Computed values

formula, space group, system, lab value, functional, remark, result
beta-tin germanium, -, -, "Ge (Fd-3m): volume 22.63 Å³/atom (298 K, diffraction)", GFN1-xTB (tight binding), -, volume 19.2 Å3/atom
TiWAgCu, "P4mm, #99", -, -, GGA-PBEsol, -, "near-Fermi-level density of states (DOS, window half-width ≈ 0.2 eV) 0.992 states/eV per atom; mean magnitude of the group velocity on the Fermi surface 2.667 10⁵ m/s"
cubic perovskite SrNbO3, "Pm-3m, #221", -, -, DFT-LDA, doubtful, "near-Fermi-level density of states (DOS, window half-width ≈ 0.2 eV) 0.236 states/eV per atom"
rocksalt indium mononitride, "Fm-3m, #225", -, InN (P63mc): volume 15.39 Å³/atom (diffraction), DFT-LDA, -, volume 12.4 Å3/atom
Sr2ZrSnO6, I4/m, +2.25% biaxial strain in the (001) plane, -, PET-MAD-S 1.6 (machine-learned potential), -, volume 14.1 Å3/atom
tetragonal strontium tin oxide, "I4/mcm, #140", -3% biaxial strain in the (100) plane, -, r²SCAN, -, electron band mass 0.31 m_e
KLaRu2O6, "I-42m, #121", +1.5% biaxial strain in the (001) plane, -, GGA-PBEsol, -, "near-Fermi-level density of states (DOS, window half-width ≈ 0.2 eV) 0.773 states/eV per atom; spin polarization around the Fermi energy -14.74 %; largest local magnetic moment (spin contribution) 0.266 μB"
InB2N3, "Cmcm, #63", -, -, rev-vdW-DF2, -, electron band mass 0.43 m_e
Al2NP, "R3m, #160", -, -, GGA-PBEsol, -, ΔEf -0.70 eV/atom
VWMoSi6, "Fmm2, #42", -, -, GGA-PBE, -, "near-Fermi-level density of states (DOS, window half-width ≈ 0.2 eV) 0.334 states/eV per atom"
rutile NbO2, P42/mnm, -, "NbO2 (low-temperature phase (distorted rutile), I41/a): Debye temperature 596 K (from elastic constants); NbO2 (tetragonal, I41/a): Poisson's ratio 0.318 (298 K, Hill average from single-crystal constants, ultrasonic pulse), longitudinal speed of sound 7.877 km/s (298 K, Hill average from single-crystal constants, ultrasonic pulse), transverse speed of sound 4.041 km/s (296 K, Hill average from single-crystal constants, ultrasonic pulse)", GGA-PBEsol, -, C33 353.1 GPa; C44 92.31 GPa; Poisson's ratio νH in the Hill approximation 0.330; polycrystalline longitudinal sound velocity 8.040 km s⁻¹; transverse wave speed cT in a polycrystalline solid 4.049 km s⁻¹; ΘD (elastic) 596.5 K
ordered BeI1.25Br0.75, "P1, #1", at 1 GPa, -, DFT-LDA, -, electron band mass 0.43 m_e
CoNi4Si10, C2/m, -, -, DFT-LDA, -, "near-Fermi-level density of states (DOS, window half-width ≈ 0.4 eV) 0.238 states/eV per atom"
Mg3GaN, "Pm-3m, #221", -, -, r²SCAN, -, volume 15.4 Å3/atom
yttrium sesquioxide (Y2O3), "R-3c, #167", on the lattice of In2O3, "unstrained Y2O3 (cubic, Ia-3): band gap 5.6 eV", GGA-PBE, -, calculated smallest direct gap 5.002 eV
MoSe2, -, "sheet, -2% biaxial strain in its plane", -, r²SCAN, -, elastic strain energy 12.43 meV per atom; mean in-plane stress (σxx + σyy)/2 (negative in compression) -3.140 N/m
theta-aluminum(III) oxide, -, -0.5% uniaxial strain along [010], -, rigid-ion Morse (force field), -, elastic strain energy 0.214 meV per atom; uniaxial stress σ (positive in tension) -1.578 GPa
FeAu2CdZn4, "R-3m, #166", -, -, PET-OMat-S (machine-learned potential), without LO-TO splitting, highest phonon wavenumber at q = 0 (without LO–TO splitting) 187 cm^-1
Sr2CaV2O7, "I4/mmm, #139", -, -, PBE+U, -, volume 12.8 Å3/atom
TiSiC2, P63mc, on the lattice of ZrSiC2, -, GGA-PBE, -, mean NN distance 2.028 Å; average Ti-site bond length (4 nearest neighbors) 2.111 Å
InAl3NAs3, "Cm, #8", -, -, GGA-PBE, -, "near-Fermi-level density of states (DOS, window half-width ≈ 0.4 eV) 0.055 states/eV per atom"
ScSb3Se4Te2, "R3m, #160", -1% uniaxial strain along [0001], -, PBE+D3(BJ), -, a-axis lattice constant 4.057 Å; cell length c 56.76 Å; density 6.041 g/cm3; mean NN distance 2.849 Å; smallest first-neighbour distance of scandium 2.673 Å; d_max from Sc to its first coordination shell 2.833 Å
FeCoC2O6, "R-3, #148", -1.6% biaxial strain in the (0001) plane, -, PBE+U, -, net magnetic moment μ 0.70 Bohr magnetons per atom
CoPdNi2Si8, "Cm, #8", "+1.6% biaxial strain in the (010) plane, other dimensions held", -, r²SCAN, -, mean NN distance 2.344 Å; smallest first-neighbour distance of silicon 2.319 Å; d_max from Si to its first coordination shell 2.974 Å